DFT results

Formula & Space group & System & Theory & Remark & Result & lab value \\
\hline
Sc2CdSiO6 & R3, #146 & - & MACE-MPA-0 (machine-learned potential) & - & shear modulus (VRH average) 74.64 GPa; Hill Young's modulus E_H 193.7 GPa; single-crystal elastic constant C11 302.5 GPa; single-crystal elastic constant C12 136.2 GPa; single-crystal elastic constant C13 85.23 GPa; single-crystal elastic constant C33 241.0 GPa & - \\
BiOF & R-3m & - & HSE06 & - & atomic volume 15.6 Å³ per atom & BiOF (P4/nmm): volume 14.57 Å³/atom (diffraction) \\
NbMn2CaO6 & P1, #1 & - & r2SCAN & - & atomic volume 11.8 Å³ per atom & - \\
Al4NP2Sb & Amm2, #38 & strained +3% in shear between [010] and [001] & r2SCAN & - & average distance from each atom to its closest neighbor 2.175 Å; shortest N nearest-neighbour distance 1.958 Å; largest N–ligand distance in the first coordination shell 2.175 Å & - \\
In8As7Sb & P-4m2 & - & r2SCAN & - & lattice parameter along the a axis 8.728 Å; unit cell dimension c 6.158 Å; mass per unit volume 5.538 g/cc; average distance from each atom to its closest neighbor 2.656 Å; shortest As nearest-neighbour distance 2.642 Å; largest As–ligand distance in the first coordination shell 2.670 Å & - \\
Mo3NbS7Se & P3m1, #156 & - & HSE06+D3(BJ) & - & average DOS within approximately ±0.4 eV of the Fermi level 0.165 states/eV per atom & - \\
ordered Zr0.5Ti0.5O2 & P-42_1m, #113 & [001] axis strained uniaxially by -1% & PBEsol & - & hole conductivity effective mass (directional harmonic mean) 2.614 m_e; strain energy 1.418 meV per atom; uniaxial stress (tension positive) -3.832 GPa & - \\
BiSnRb & P6_3mc, #186 & - & PBEsol & - & lowest optical-branch frequency at the BZ center (negative for an imaginary mode) 25.76 1/cm & - \\
Al7RuNb2Ti2 & Imm2, #44 & - & PET-OMat-S (machine-learned potential) & - & heat of formation -0.41 eV per atom & - \\
Zr2TiTe6 & C2/m & - & TM & - & average DOS within approximately ±0.2 eV of the Fermi level 0.343 states/eV per atom & - \\
BaSrGa6AlIn & Imm2 & +2% biaxial strain in the (010) plane & PBEsol & doubtful & average DOS within approximately ±0.4 eV of the Fermi level 0.295 states/eV per atom; strain energy 4.554 meV per atom & - \\
Al2Ga2NP3 & P3m1, #156 & - & r2SCAN & - & heat of formation -0.56 eV per atom & - \\
cubic potassium manganese chloride & - & at 2 GPa & SCAN & - & net magnetic moment μ 0.00 μB per atom & - \\
Au2Ag5 & I4/mmm, #139 & (100) in-plane biaxial strain of +1% & EAM (force field) & - & strain energy 1.628 meV per atom; direction-averaged in-plane stress σ_ip (positive for tension) 1.506 GPa & - \\
Hf5Mn3 & P4/mmm & - & r2SCAN & - & mass per unit volume 12.74 g/cc; average distance from each atom to its closest neighbor 2.691 Å; lattice parameter along the a axis 3.188 Å; unit cell dimension c 13.56 Å; average distance from the Hf site to its first coordination shell 3.031 Å & - \\
Zn4SeTe2S & Cm, #8 & [001] axis strained uniaxially by +0.8% & Stillinger-Weber (force field) & - & atomic volume 25.0 Å³ per atom & - \\